Rh2Ga2Ge (P-3m1); r2SCAN; calculated energy gap: 0.00 eV
TiCo5 (Cm), +1.5% biaxial strain in the (010) plane; PBEsol; lattice parameter a: 9.252 Å; unit cell dimension b: 2.502 Å; c-axis lattice parameter: 5.959 Å; theoretical density: 8.547 g/cc; mean nearest-neighbour distance: 2.432 Å; d_min(Ti–first shell): 2.463 Å
orthorhombic molybdic anhydride (Cmcm), -0.8% equibiaxial strain in (100); LDA; volume: 11.7 A^3/atom [experiment: unstrained MoO3 (Pnma): volume = 12.69 Å³/atom (diffraction)]
tetragonal Ba2LiAg3In4 (P-4m2); PBEsol+D3(BJ); near-Fermi-level density of states (DOS, window half-width ≈ 0.2 eV): 0.732 states/eV per atom
rhombohedral Cd6ZnS3Te4 (R3m); Stillinger-Weber (force field); C44: 23.81 GPa; VRH Poisson's ratio: 0.283; longitudinal sound velocity v_l (polycrystalline): 3.866 km/s; shear sound speed (polycrystalline): 2.128 km/s; Debye temperature from elastic constants: 229.8 K
hexagonal NiWSb2 (P63/mmc); HSE12s; calculated energy gap: 0.00 eV
α-bismuth sesquioxide, -1% strain applied along the [100] axis; SevenNet-l3i5 (machine-learned potential); volume: 17.1 A^3/atom [experiment: unstrained Bi2O3 (P21/c): volume = 16.51 Å³/atom (diffraction)]
ScNbO4 (P-4m2), on the lattice of YNbO4; HSE06; calculated E_g^dir: 3.339 eV [experiment: unstrained ScNbO4 (monoclinic wolframite-type, P2/c): band gap = 4.8 eV (powder, UV-vis diffuse reflectance)]
rhombohedral CoAl6 (R-3m), ferromagnetically ordered; MS-PBEl; total magnetic moment per atom: 0.10 μ_B/atom
AlMo5 (Cmmm); HSE06; E_form: -0.06 eV atom⁻¹
orthorhombic AgAu5In2 (Pmm2); PBEsol; near-Fermi-level density of states (DOS, window half-width ≈ 0.2 eV): 0.312 states/eV per atom
Sr2PtNiO6 (R-3); r2SCAN; lattice parameter a: 5.578 Å; c-axis lattice parameter: 13.10 Å; theoretical density: 7.409 g/cc; mean nearest-neighbour distance: 2.043 Å; d_min(O–first shell): 1.934 Å; d_max from O to its first coordination shell: 2.020 Å
orthorhombic Cu2HgSnTe4 (Aem2); SevenNet-l3i5 (machine-learned potential); E_form: -0.16 eV atom⁻¹
tetragonal AuIn3Sb2Te2 (P-4m2); vdW-DF-C09; E_form: -0.03 eV atom⁻¹
orthorhombic LaCo2P (Cmmm), NSP calculation; PBEsol; volume: 15.5 A^3/atom
ErAlP2O8 (I-4m2); PBEsol; largest atomic spin magnetic moment: 2.881 μ_B
orthorhombic MnGaNO (Pca21), keeping the ZnGaNO lattice; HSE06; total magnetic moment per atom: 1.25 μ_B/atom
tetragonal MnRh2Al4 (P4/mmm); r2SCAN; bulk elastic modulus: 137 GPa
monoclinic La3AgO6 (P2/m); r2SCAN; E_form: -2.93 eV atom⁻¹
cubic BaMgYTaO6 (F-43m); B1WC; calculated energy gap: 4.43 eV
orthorhombic Sc2IrCoGa4 (Amm2); PBEsol+DMFT; highest long-lived on-site d-electron moment in the paramagnetic (PM) phase: 0.209 μ_B; maximum instantaneous local moment of a d shell: 1.406 μ_B; effective mass enhancement: 1.137
tetragonal CaSb2O4 (I4/mmm); DSH; calculated energy gap: 2.60 eV
orthorhombic CaAu5Ge2 (Immm); OFR2 (remark: doubtful: it includes the strain energy of another functional's geometry); E_form: -0.26 eV atom⁻¹
rhombohedral LiScHf2O6 (R3); SevenNet-0+D3(BJ) (machine-learned potential) (remark: without LO-TO splitting); highest phonon wavenumber at q = 0 (without LO–TO splitting): 735 cm⁻¹
double perovskite Ba2FeMoO6 (Fm-3m), -2.4% biaxial strain in the (110) plane; PBEsol; total magnetic moment per atom: 0.40 μ_B/atom [experiment: unstrained Ba2FeMoO6 (Fm-3m): saturation moment per atom = 0.36 μB (powder, SQUID magnetometry)]
tetragonal RbMgLiTe2 (I-4m2); PBEsol; m_h* (harmonic average over directions): 0.753 mₑ
MnCo2PtNi4 (P4/mmm); vdW-DF-cx; near-Fermi-level density of states (DOS, window half-width ≈ 0.2 eV): 1.431 states/eV per atom; DOS spin polarization near E_F: -33.02 %; largest atomic spin magnetic moment: 2.854 μ_B
indium(II) selenide, two-dimensional crystal; vdW-DF-C09; m_h* (harmonic average over directions): 4.044 mₑ
alpha-divanadium pentoxide, under +0.75% shear between [010] and [001]; r2SCAN; mean nearest-neighbour distance: 1.697 Å; d_min(V–first shell): 1.590 Å; d_max from V to its first coordination shell: 2.033 Å
OsO4 (I-42m), at 2 GPa; PET-OMat-S+D3(BJ) (machine-learned potential); volume: 14.7 A^3/atom [experiment: OsO4 (C2) at ambient pressure: volume = 16.43 Å³/atom (diffraction)]
Ga2Al4As3Sb3 (P3m1); r2SCAN+D3(BJ); calculated energy gap: 0.23 eV
tetragonal Zr2TaCu3 (P4/mmm); PBEsol; volume: 16.0 A^3/atom